Simulation summary

LiSnBr3 (P2_1/m) by DFT-r2SCAN → a-axis length 7.247 Å, lattice constant b 4.345 Å, c-axis lattice parameter 10.22 Å, crystallographic density Dx 3.772 g cm⁻³, ⟨dNN⟩ 2.669 Å, lattice parameter β (conventional cell) 90.77 °
Ba2SrCa (Cmmm) by DFT-r2SCAN → a-axis length 5.039 Å, lattice constant b 6.693 Å, c-axis lattice parameter 13.38 Å, crystallographic density Dx 2.960 g cm⁻³, ⟨dNN⟩ 4.117 Å
TaNbC2 (I4_1/amd) by DFT-r2SCAN → a-axis length 4.473 Å, c-axis lattice parameter 8.944 Å, crystallographic density Dx 11.06 g cm⁻³, ⟨dNN⟩ 2.222 Å
Mg2Si2PSbAs2 (C2) by DFT-r2SCAN → a-axis length 12.19 Å, lattice constant b 5.976 Å, c-axis lattice parameter 6.011 Å, crystallographic density Dx 3.490 g cm⁻³, ⟨dNN⟩ 2.395 Å, lattice parameter β (conventional cell) 117.7 °
Ta2O5 (Cmmm), P = 1.5 GPa by DFT-PBEsol → a-axis length 3.836 Å, lattice constant b 12.99 Å, c-axis lattice parameter 3.859 Å, crystallographic density Dx 7.634 g cm⁻³, ⟨dNN⟩ 1.932 Å, minimum distance from O to its nearest neighbors 1.899 Å; vs experiment: Ta2O5 (tetragonal (high)) at ambient pressure: density = 8.5 g/cm³
Ti2NbAl3 (Cmmm) by DFT-r2SCAN → a-axis length 3.978 Å, lattice constant b 11.94 Å, c-axis lattice parameter 4.093 Å, crystallographic density Dx 4.605 g cm⁻³, ⟨dNN⟩ 2.807 Å
MoFe4 (Fmmm) by DFT-r2SCAN (remark: doubtful) → a-axis length 4.108 Å, lattice constant b 4.109 Å, c-axis lattice parameter 14.67 Å, crystallographic density Dx 8.564 g cm⁻³, ⟨dNN⟩ 2.501 Å, average bond length from Mo to its 14 closest atoms 2.730 Å
SrRhCoAs2 (I-4m2) by DFT-r2SCAN → a-axis length 3.928 Å, c-axis lattice parameter 12.31 Å, crystallographic density Dx 6.983 g cm⁻³, ⟨dNN⟩ 2.563 Å, average bond length from Sr to its 8 closest atoms 3.267 Å
Co2NbSi2 (I4/mmm) by DFT-r2SCAN → a-axis length 3.599 Å, c-axis lattice parameter 9.703 Å, crystallographic density Dx 7.053 g cm⁻³, ⟨dNN⟩ 2.320 Å, minimum distance from Si to its nearest neighbors 2.201 Å, longest Si–neighbour distance in the first coordination sphere 2.316 Å
AgSO4 (P-1), -1.5% biaxial strain in the (010) plane by DFT-r2SCAN → a-axis length 4.641 Å, lattice constant b 4.788 Å, c-axis lattice parameter 8.090 Å, crystallographic density Dx 4.173 g cm⁻³, ⟨dNN⟩ 1.591 Å, minimum distance from S to its nearest neighbors 1.474 Å
SnSiGe2 (R3m), biaxially strained by -3% in the (0001) plane by DFT-PBEsol → a-axis length 3.991 Å, c-axis lattice parameter 20.56 Å, crystallographic density Dx 5.129 g cm⁻³, ⟨dNN⟩ 2.431 Å, minimum distance from Sn to its nearest neighbors 2.543 Å, longest Sn–neighbour distance in the first coordination sphere 2.639 Å
Sc3NbO (Pm-3m) by DFT-r2SCAN → a-axis length 4.426 Å, crystallographic density Dx 4.669 g cm⁻³, ⟨dNN⟩ 2.396 Å, average bond length from Nb to its 12 closest atoms 3.130 Å
ScInN2 (C2/m), +1.2% uniaxial deformation along [001] by DFT-r2SCAN → a-axis length 10.73 Å, lattice constant b 3.242 Å, c-axis lattice parameter 5.671 Å, crystallographic density Dx 6.405 g cm⁻³, ⟨dNN⟩ 2.271 Å, minimum distance from N to its nearest neighbors 2.245 Å
Ga3AlN3Sb (Cm) by DFT-r2SCAN → a-axis length 7.064 Å, lattice constant b 6.988 Å, c-axis lattice parameter 5.851 Å, crystallographic density Dx 5.712 g cm⁻³, ⟨dNN⟩ 2.029 Å, lattice parameter β (conventional cell) 126.4 °
Ba2MgCdZn2Se6 (C2/m), +1.6% biaxial strain in the (010) plane by DFT-r2SCAN → a-axis length 14.28 Å, lattice constant b 4.118 Å, c-axis lattice parameter 10.87 Å, crystallographic density Dx 5.286 g cm⁻³, ⟨dNN⟩ 2.663 Å, minimum distance from Zn to its nearest neighbors 2.438 Å
Ba2MgN6C6O6 (R-3) by DFT-HSE06 → a-axis length 6.972 Å, c-axis lattice parameter 17.27 Å, crystallographic density Dx 3.776 g cm⁻³, ⟨dNN⟩ 1.487 Å; vs experiment: a = 6.979, c = 16.976 Å (153 K, diffraction)